Computed values

When SrF2 (Fm-3m) is measured, the volume is 15.54 Å³/atom (diffraction). DFT (PBE) gives strontiofluorite (strontium fluoride) a cell volume per atom of 17 Å3/atom. DFT (PBEsol) gives GaAlO3 (R32) (-2.4% biaxial strain in the (11-20) plane) a conduction-band effective mass of 0.34 m0. MACE-MPA-0 (machine-learned potential) gives LaGeSi (I-4m2) a formation energy of -0.7 eV/atom. DFT (PBEsol) gives ordered Sn0.5Ge0.5O2 (Cmmm) (+1% biaxial strain in the (001) plane) a longest Sn–neighbour distance in the first coordination sphere of 2.104 Å and a lattice strain perpendicular to the (001) planes of -0.671 %.